DFT results

## RuFeLiO4 (Cm, No. 8)
r²SCAN+U results
magnetic moment: 0.3 μB per atom

## Co2NdGe2 (I4/mmm, No. 139)
DFT (PBE) results
remark: 4f moments left out
magnetic moment: 0.0 μB per atom

## PdAg2Br6 (Fddd, No. 70)
r2SCAN meta-GGA results
magnetic moment: 0.0 μB per atom

## honeycomb IrLi2O3
r2SCAN meta-GGA results
formation energy: -1.5 eV per atom

## InErNa2Te4 (R-3m, No. 166)
optB86b-vdW results
remark: 4f moments left out
magnetic moment: 0.0 μB per atom

## CsCu2Cl3 (Cmcm)
DFT (PBE) results
computed least direct gap: 1.90 eV
experimental value: CsCu2Cl3 (Cmcm): optical gap = 4.33 eV (film, 90 K, optical absorption)

## Bi3Se4Br (C2/m, No. 12)
r²SCAN+rVV10 results
volume: 29 Å³ per atom

## TlCaBr3 (Pnma)
HSEsol results
volume: 33 Å³ per atom

## Nb2LaNaO7 (I-4m2, No. 119)
r2SCAN meta-GGA results
density: 4.73 g/cm³
energy above competing phases: 53 meV/atom
cohesive energy: 6.49 eV/atom

## Mn2NiSb2 (P-6m2)
r2SCAN meta-GGA results
magnetic moment: 0.0 μB per atom

## SnLi2TeO6 (Pnn2, No. 34)
r2SCAN meta-GGA results
magnetic moment: 0.0 μB per atom

## Na8Li25F33 (P-1)
r²SCAN+rVV10 results
magnetic moment: 0.0 μB per atom

## AlSbO4 (P-421m)
r2SCAN meta-GGA results
magnetic moment: 0.0 μB per atom

## Ca2Y2Sb2O (I4/mmm)
r²SCAN+rVV10 results
density: 5.12 g/cm³
energy above competing phases: 126 meV/atom
cohesive energy: 4.79 eV/atom
states at Fermi level: 0.49 per eV per atom

## Al(SeO3)Br·6H2O (R3c, No. 161)
HSE06 hybrid DFT results
computed band gap: 5.8 eV

## HSi2O3Cl (R3, No. 146)
r²SCAN+rVV10 results
volume: 17 Å³ per atom